Computed values

Ga1 Pt2 Sc3 in P4/mmm; DFT (PBEsol); bulk modulus: 123 GPa
Hg2SSe in I-42d; DFT (LDA); bulk modulus: 62 GPa
Ti2RhPdGa2 in P-6m2; PET-OMAD-S (machine-learned potential); bulk modulus: 155 GPa
Al1 Ga1 In1 N3 in P3m1; DFT (PBEsol); bulk modulus: 168 GPa
ordered In₀.₆₂₅Al₀.₃₇₅Sb in R3m; DFT (PBEsol); bulk modulus: 46 GPa
Ga5 Y1 Zn1 in P4/mmm; hybrid DFT (HSE06); bulk modulus: 65 GPa
B1 C3 Fe4 Y4 in I4mm; PET-OMat-S (machine-learned potential); bulk modulus: 92 GPa
Al4 B1 Ga1 N6 in Cm; PET-OMAD-S (machine-learned potential); bulk modulus: 213 GPa
Ag1 S4 Sr2 Y1 in P2/m; DFT (PBEsol); bulk modulus: 64 GPa
Al1 C1 Mo3 N1 in P3̄m1; PET-OMAD-S (machine-learned potential) (remark: doubtful: it relaxed to a cell whose proportions differ from the given one's by over 8%); bulk modulus: 212 GPa
copper scandium oxide in C2/m; DFT (PBEsol); bulk modulus: 149 GPa
Ir1 Mn1 Mo1 Ni1 in Pmmm; DFT (PBEsol) (remark: doubtful); bulk modulus: 265 GPa
ordered Mg₀.₂₅Hg₀.₇₅Se in Pm3̄m; hybrid DFT (HSE06); bulk modulus: 68 GPa
Mg2Zr2Au2AgZn in P-4m2; PET-MAD-S 1.6 (machine-learned potential); bulk modulus: 94 GPa
Na2ThBr6 in P-31m; MACE-MPA-0+D3(BJ) (machine-learned potential); bulk modulus: 12 GPa
Zn2Hf2SO5 in P1; MACE-MPA-0 (machine-learned potential); bulk modulus: 150 GPa
ordered Sc₀.₅Al₀.₅N in Pmmm; PET-OMAD-S (machine-learned potential); bulk modulus: 222 GPa
Zr2RuPd in Fm-3m; DFT (PBEsol); bulk modulus: 175 GPa
scandium trialuminide in R3̄m; PET-OMAD-S (machine-learned potential); bulk modulus: 83 GPa; vs measured: ScAl3 (L12 ordered cubic, Pm-3m): bulk modulus 91.5 GPa (298 K)
C2 Nb4 Sn1 Zn1 in P6̄m2; SevenNet-0 (machine-learned potential); bulk modulus: 153 GPa
Rh3 Ru1 Sr8 in Pm3̄m; DFT (PBEsol); bulk modulus: 35 GPa
Ge1 Hf2 O8 Pb1 in Cmmm; DFT (PBEsol); bulk modulus: 199 GPa
CsLu2F7 in Cmmm; DFT (PBEsol); bulk modulus: 69 GPa
Cd2Zn3S3Se2 in R3m; PET-OMat-S (machine-learned potential); bulk modulus: 55 GPa